Calculated properties

- zinc-blende CdTe [F-43m], on the lattice of HgTe: GGA-PBE shear modulus (Hill average) 13.45 GPa, Young's modulus (Hill average) 35.43 GPa, elastic constant C11 43.59 GPa, elastic constant C12 26.79 GPa, elastic constant C44 18.42 GPa [experiment: unstrained CdTe (F-43m): shear modulus 14.2 GPa; unstrained CdTe (zinc blende, F-43m): C11 56.2 GPa (77 K), C12 37.4 GPa (298 K), C44 19.6 GPa; unstrained CdTe (zincblende, F-43m): Young's modulus 37 GPa]
- ordered ZnSe0.5Te0.5 [P3m1]: AM05 (remark: without LO-TO splitting) highest zone-center phonon frequency 231 cm⁻¹
- PtNiSi [F-43m], at 5 GPa: LDA calculated band gap 0.00 eV [experiment: PtNiSi (P-62m) at ambient pressure: band gap 0 eV (metallic, no gap)]
- AlGa3P3N [R3m]: PET-OMAD-S (machine-learned potential) shear modulus (Hill average) 54.34 GPa, Young's modulus (Hill average) 137.2 GPa, elastic constant C11 173.9 GPa, elastic constant C12 56.85 GPa, elastic constant C13 52.17 GPa, elastic constant C33 197.6 GPa